GGA-PBEsol gives TaW3 [Cmcm] a density of states within about 0.2 eV of the Fermi energy of 0.367 states/eV per atom, a Voigt–Reuss–Hill shear modulus of 133.7 GPa, a Hill-averaged Young's modulus of 348.3 GPa, a Poisson's ratio (Hill) of 0.303, an isotropic aggregate VP of 5.000 km/s and a transverse sound velocity vt of the polycrystalline aggregate of 2.659 km/s.
GGA-PBEsol gives ordered RbCl0.25Br0.75 [Pm-3m] (under uniaxial strain of -1.2% in the [110] direction) a lowest zone-center optical phonon frequency (negative if imaginary) of 31.48 cm⁻¹.
r2SCAN meta-GGA gives ordered Cs0.5Rb0.5NaTiO3 [Amm2] (under uniaxial strain of +2.4% in the [100] direction) a lattice parameter along the a axis of 5.722 Å, a lattice constant b of 5.942 Å, a unit cell dimension c of 10.96 Å, a density of 4.064 g/cm^3, an average nearest-neighbor distance of 2.126 Å and a shortest Cs–X distance (X in the first shell) of 2.932 Å.
HSE06 hybrid DFT predicts that AgBiSTe [R3m] has a calculated E_gap of 1.1 eV.
GGA-PBEsol predicts that BaSr3Bi2O [Immm] (remark: doubtful: the cell and its end members may not have kept one structure) has a ΔE_mix vs. I4/mmm Ba4Bi2O and I4/mmm Sr4Bi2O of 50.06 meV/atom.
r2SCAN+rVV10 predicts that K2NaAsBr2Cl4 [I4/mmm] has a ΔHf of -1.6 eV atom⁻¹.
r2SCAN meta-GGA gives ordered Zr0.5Hf0.5N [R-3m] a ΔHf of -1.9 eV atom⁻¹.
r2SCAN meta-GGA gives BeLi2SnS4 [I-4] a lowest zone-center optical phonon frequency (negative if imaginary) of 127.1 cm⁻¹, a relative permittivity εr (electronic contribution, averaged over directions) of 4.722, a n_avg (long-wavelength limit, mean over directions) of 2.173 and a birefringence Δn (ne − no) of 0.079.
DD-r2SCANH gives Y2SSe2 [Immm] a calculated minimum direct band gap of 2.732 eV.
r2SCAN meta-GGA gives ordered MgHf0.5Zr0.5N2 [P2/m] (under biaxial strain of +2.4% in the (010) plane) a volume of 12 Å³/atom.
SG4 predicts that ordered Rb0.5Na0.5MgBi [P4mm] has a ΔHf of -0.4 eV atom⁻¹.
RS-DDH gives SrAl2O4 [Pnma] a calculated E_gap of 7.4 eV. In experiments on SrAl2O4 (P21), the band gap is 6.5 eV.
PET-MAD-S 1.6 (machine-learned potential) predicts that LiRhSSe [R3m] has a lowest zone-center optical phonon frequency (negative if imaginary) of 143.2 cm⁻¹.
r2SCAN meta-GGA gives ordered Cs0.5Rb0.5KAuSb [Pm] (under biaxial strain of -1.5% in the (001) plane) a lattice parameter along the a axis of 6.467 Å, a lattice constant b of 6.810 Å, a unit cell dimension c of 7.087 Å, a density of 5.233 g/cm^3, an average nearest-neighbor distance of 3.129 Å and a shortest Au–X distance (X in the first shell) of 2.658 Å.
BLYP predicts that YGa3O6 [R3] (remark: doubtful: it includes the strain energy of another functional's geometry) has a ΔE_mix vs. R-3c Ga2O3 and R-3c Y2O3 of 49.15 meV/atom.
r2SCAN meta-GGA gives VCrIr3Mn3 [P-6m2] (uniaxial [11-20] strain of +2%, laterally clamped) (remark: doubtful) a near-EF spin polarization of -17.97 % and a maximum site-projected spin moment of 3.319 μB.
r2SCAN meta-GGA gives La3YAl4S12 [Pm] a ⟨d⟩ from the Al site to its 6 NNs of 2.442 Å.
GGA-PBEsol gives Mn [Fm-3m] a volume of 10 Å³/atom. In the lab, Mn (I-43m) shows a volume of 12.20 Å³/atom (diffraction).
PET-OMat-S (machine-learned potential) gives CuGaSeTe [Cc] a volume of 25 Å³/atom.
r2SCAN meta-GGA predicts that ZnCN2 [I-42d] (-1% uniaxial strain along [110]) has a volume of 13 Å³/atom. In the lab, unstrained ZnCN2 (I-42d) shows a volume of 13.16 Å³/atom (293 K, diffraction).
r2SCAN meta-GGA gives CaMn2P2 [P-3m1] (under uniaxial strain of +0.75% in the [0001] direction) a calculated E_gap of 0.0 eV.
r2SCAN meta-GGA gives BaAu3In [I4mm] (remark: without LO-TO splitting) a top zone-centre optical mode of 156 cm⁻¹.
AM05 gives ordered Ge0.625Sn0.375 [R3m] a ΔHf of 0.0 eV atom⁻¹.
r2SCAN meta-GGA gives ScAsS3 [R3c] a static dielectric constant of 14.